Computed values

crystal	space group	case	functional	remark	result	experiment
Ta2O5 (tantalum(V) oxide)	Pmmn	-	LDA	doubtful: it includes the strain energy of another functional's geometry	energy of formation -3.2 eV per atom	Ta2O5 (phase not stated): formation enthalpy = -2050 kJ/mol (298 K)
Ag1 Mo5	P2/m	[001] axis strained uniaxially by -2%	EAM (force field)	-	energy relative to the unstrained cell 5.643 meV/atom; uniaxial stress, positive in tension -5.595 GPa	-
Cd1 Ga2 Li1	P2/m	-	PBEsol	-	volume 17 Å³ per atom	-
K2Na2H4SeS3	Cm	+2.25% shear strain between [100] and [010]	r2SCAN	-	calculated smallest direct gap 3.484 eV	-
C4 S1 Se1 Te2 Tl8	R3m	(11-20)-plane biaxial strain: +2%, cell clamped out of plane	HSE06	doubtful: the step to a band edge, which was taken from another method's bands, may not hold here	calculated band gap 0.0 eV	-
Ba2 O6 Ru1 Sn1	P4/mmm	-	PBEsol	-	volume 13 Å³ per atom	-
Al1 As3 Ga2	Imm2	-	SevenNet-l3i5 (machine-learned potential)	-	lowest optical phonon at the zone centre (negative if imaginary) 80.70 cm⁻¹	-
orthorhombic dibarium silicate	-	under 6 GPa	HSE06@PBE	-	calculated band gap 6.7 eV	-
O9 Ta2 Zn4	P-3c1	(0001) biaxial strain, ε = -1%	LDA	-	volume 10 Å³ per atom	-
Ag1 Pd2 Sn1	F-43m	-	PBE	-	volume 17 Å³ per atom	-
wurtzite GaSb	P63mc	-	r2SCAN	-	bulk modulus 54 GPa	GaSb (zincblende, F-43m): bulk modulus = 57 GPa
As1 Ga1 In2 N2	Imm2	-	PBEsol	doubtful	elastic Debye temperature 350.1 K	-
Si1 Ti1	Fm-3m	-	LDA	-	volume 16 Å³ per atom	-
zinc-blende CuCl	F-43m	-0.75% biaxial strain in the (110) plane	CHGNet 0.3.0+D3(BJ) (machine-learned potential)	-	energy relative to the unstrained cell 0.670 meV/atom; mean in-plane stress, positive in tension -0.703 GPa	-
As2 Ga3 P1	P3m1	-	PET-MAD-S 1.6+D3(BJ) (machine-learned potential)	-	bulk modulus 70 GPa	-
SbBN2	R3m	-	vdW-DF-C09	-	volume 11 Å³ per atom	-
N5 Nb2 Ti2 Zr1	R3m	+1.5% shear, axes [0001] and [1-100]	PBE	-	density of states within about 0.2 eV of the Fermi level 0.398 states/eV per atom; energy relative to the unstrained cell 1.476 meV/atom; shear stress 2.982 GPa	-
Co11 Ti5	P4mm	-	MACE-MPA-0 (machine-learned potential)	-	volume 12 Å³ per atom	-
B2 TiRu	Pm-3m	[110] axis strained uniaxially by -1.2%	PBE	-	volume 15 Å³ per atom	unstrained TiRu (Pm-3m): volume = 14.47 Å³/atom (diffraction)
Al2 Ga1 K1	F-43m	-	PBEsol	-	bulk modulus 39 GPa	-
OsSi (osmium monosilicide)	P6_3/mmc	starting prototype: NiAs	PBE	-	energy of formation 0.0 eV per atom	OsSi (P213): formation enthalpy = -65.2 kJ/mol, or -0.338 eV/atom (298 K)
Ba4 O12 Sn1 Zr3	P4/mmm	(001) biaxial strain, ε = -2%	rigid-ion Morse (force field)	-	lowest optical phonon at the zone centre (negative if imaginary) 66.27 cm⁻¹	-
Mo1 S2 Se2 W1	P-6m2	(0001) biaxial strain, ε = -0.5%	LDA	-	calculated smallest direct gap 0.787 eV	Mo1 S2 Se2 W1 (alloy, P63/mmc): optical gap = 1.74 eV (nanostructure, UV-Vis absorbance)
O5 Sn1 W1	Cc	-	r2SCAN	doubtful	hole mass (harmonic mean over directions) 7.828 m_e	-
SnGe3O8	C2/m	-	PBE	-	calculated smallest direct gap 0.893 eV	-
NbTiAlC	P-3m1	-	LAK	-	density of states within about 0.4 eV of the Fermi level 0.308 states/eV per atom	-
Co3 Fe5 Ni2	Cmmm	(001) biaxial strain, ε = -1%	EAM (force field)	-	energy relative to the unstrained cell 0.669 meV/atom; mean in-plane stress, positive in tension -1.106 GPa	-
PbHgI4	P3m1	-	PBE0@PBE	-	calculated band gap 2.7 eV	-
MgTe (magnesium telluride)	Fm-3m	initial structure: rock salt	r2SCAN+D3(BJ)	doubtful: it includes the strain energy of another functional's geometry	energy relative to the zinc blende structure 31.42 meV/atom	-
Pt3Pd4NiSi8	Pm	at 9 GPa	LDA	-	lattice constant a 5.417 Å; lattice constant b 3.431 Å; lattice constant c 11.69 Å; density 9.889 g/cm³; mean distance to the nearest neighbour 2.365 Å; shortest distance from Ni to its first shell of neighbours 2.303 Å	-
Pb3HfTi2O9	Cmm2	-	PBEsol	-	volume 13 Å³ per atom	-
Ag2 In2 Se1 Te3	Pm	Pm ordered phase, 58% dissimilar pairs	r2SCAN+rVV10	doubtful: so small a gap may close between the k-points	calculated band gap 0.0 eV	-